First-principles data

| formula | space group | case | theory | remark | result | lab value |
|---|---|---|---|---|---|---|
| CoRe$_3$ | No. 194 | (10$\bar{1}$0)-oriented surface, 13.8 Å film | PBEsol | - | WF 4.85 eV | - |
| GeSe$_2$ | No. 122 | (1 1 0)-oriented surface, 15.0 Å film | LDA | doubtful: it includes the strain energy of another functional's geometry | surface energy σ 0.59 J/m^2 | - |
| B1 FRb | - | (0 0 1)-oriented surface, 14.0 Å film | PBEsol | - | E$_{vac}$ − E$_{CBM}$ 0.73 eV | - |
| wurtzite ZnO | P63mc | (10-10) surface, 11.4 Å film | HSE06 | - | ionisation energy 6.94 eV | ionisation energy = 8 eV ((10-10) face) |
| S$_3$SeSn$_2$ | No. 11 | two-dimensional crystal, 2 layers | rev-vdW-DF2 | - | ionisation energy 6.37 eV | - |
| GeO$_8$SiSn$_2$ | No. 5 | - | LAK | doubtful | direction-averaged hole mass m$_h$ (harmonic mean) 4.629 m₀ | - |
| SrSnP | - | (100) film, about 9 Å thick (on the ordered crystal's own axes), with Al for the outermost Sn | PBEsol | doubtful | average DOS within approximately ±0.2 eV of the Fermi level 0.275 states/eV per atom | - |
| BiSbSeTe2 | - | neutral Te vacancy (next to 2 Bi and 1 Sb) in a sheet, 20-atom cell | PBE | doubtful | E$_{vac}$ − E$_{CBM}$ 4.34 eV | - |
| O$_4$RuV | No. 14 | (0 1 0)-oriented surface, 7.1 Å film | LDA | - | surface energy σ 1.58 J/m^2 | - |
| C | Fd-3m | (111) surface, 10.3 Å film, hydrogen-capped | MACE-MPA-0+D3(BJ) (machine-learned potential) | - | surface energy γ relative to the bulk crystal and gas-phase H$_2$ -1.628 J/m^2 | - |
| ZrPtSi2 | Pmn21 | (100) surface, 12.3 Å film | PBE | - | WF 4.15 eV | - |
| Ge$_7$Si | No. 215 | - | HSE06 | - | calculated electronic band gap 0.84 eV | - |
| CaO$_4$W | No. 88 | - | PBE | - | formation enthalpy -2.72 eV/atom | formation enthalpy = -1645.2 kJ/mol (scheelite, 298 K) |
| GeMoSi$_3$W | No. 38 | - | PBE | without LO-TO splitting | highest-frequency Γ mode without LO–TO splitting 402 cm-1 | - |
| PbS$_4$Sn$_3$ | No. 221 | - | r2SCAN | - | cell volume per atom 25.1 Å^3/atom | - |
| Na2O | Fm-3m | (111) surface, 19.2 Å film | LDA | - | E$_{vac}$ − E$_{CBM}$ 1.68 eV | - |